DFT results

crystal  space group  case  theory  V/N [Å³/atom]  lab value
HfHgS₂  P3m1  -  DFT-r2SCAN  27  -
La₃ScS  Pm3̄m  -  DFT-PBEsol  33  -
ordered Ti₃W₀.₅Mo₀.₅C₂  R3m  -  DFT (LDA)  12  -
Au₂Sn₃In  P6̄m2  -  SOGGA  23  -
CsAcTeSe  R3m  -  MACE-MPA-0 (machine-learned potential)  44  -
2H-YCuO₂  -  -1% biaxial strain in the (0001) plane  BLYP  16  -
GaPO4  C2221  -  r2SCAN+D3(BJ)-ATM  14  volume 13.89 Å³/atom (diffraction)
ordered Sn₀.₂₅Si₀.₇₅  P3̄m1  +1.5% uniaxial strain along [0001]  GFN1-xTB (tight binding)  24  -
ordered Ba₀.₅Sr₀.₂₅Ca₀.₂₅O₂  Immm  -  SevenNet-0 (machine-learned potential)  16  -
ScSbTi₄O₁₁  Cm  -  DFT-r2SCAN  12  -
ordered In₀.₅Al₀.₅GaSe₃  Cm  -  rMS-RPBEl  24  -
Ta₂C  P3̄1m  -  DFT-r2SCAN  14  Ta2C (P-3m1): volume 13.77 Å³/atom (293 K, diffraction)